HSE06 hybrid DFT predicts that BeZnO2 (I-42d, #122) has a volume per atom of 9.0 Å3/atom.
DFT (PBEsol) gives Ti3Nb3Pb2 (R32, #155) a volume per atom of 18.3 Å3/atom.
DFT (PBEsol) predicts that HfZr2Pd4As4 (Pm, #6) (+2.25% strain applied along the [001] axis) has a volume per atom of 17.8 Å3/atom.
Experimentally, unstrained SrTa2O6 (Pnma) has a volume of 13.12 Å³/atom (diffraction). r2SCAN meta-GGA predicts that SrTa2O6 (C2/m) (+1% biaxial strain in the (100) plane) has a volume per atom of 15.0 Å3/atom.
r2SCAN meta-GGA gives GaB4AsSb4 (Cm, #8) (-3.6% equibiaxial strain in (001)) a volume per atom of 18.1 Å3/atom.
OFR2 predicts that BaHfP2 (R-3m, #166) has a volume per atom of 23.9 Å3/atom.
Experimentally, unstrained BaBiO3 (C2/m) has a volume of 16.35 Å³/atom (diffraction). DFT (PBEsol) gives monoclinic barium bismuthate (C2/m, #12) (-1.5% strain applied along the [001] axis) a volume per atom of 16.3 Å3/atom.
r2SCAN meta-GGA gives BaPtCdGa2 (I-4m2, #119) (-2.25% strain applied along the [110] axis) a volume per atom of 23.0 Å3/atom.
SevenNet-l3i5 (machine-learned potential) predicts that Y4Rh2Co2BC (I4/mmm, #139) (-1.5% strain applied along the [001] axis) has a volume per atom of 18.0 Å3/atom.
Experimentally, unstrained Nb2Se (C2/m) has a volume of 18.51 Å³/atom (diffraction). HSE06+D3(BJ) predicts that Nb2Se (P4/nmm, #129) (+2% equibiaxial strain in (001)) has a volume per atom of 17.7 Å3/atom.
MACE-MPA-0 (machine-learned potential) predicts that Ca2Ir4InGe3 (P-4m2, #115) (-1.2% strain applied along the [001] axis) has a volume per atom of 19.0 Å3/atom.
SCAN+rVV10 gives LiNbSe3 (R-3) a volume per atom of 22.2 Å3/atom.
Experiment gives PdSe2 (Pbca) a volume of 21.20 Å³/atom (diffraction). PET-OMAD-S (machine-learned potential) gives 1T-palladium diselenide a volume per atom of 19.0 Å3/atom.
PET-MAD-S 1.6 (machine-learned potential) predicts that AgIn3Sb3 (I4mm, #107) (at p = 1.5 GPa) (remark: doubtful: it relaxed to a cell whose proportions differ from the given one's by over 8%) has a volume per atom of 24.7 Å3/atom.
MACE-MPA-0 (machine-learned potential) predicts that MgCd2Zn2O5 (C2221) has a volume per atom of 14.1 Å3/atom.
DFT (PBEsol) gives Cu2GeO3 (Cm) a volume per atom of 11.3 Å3/atom.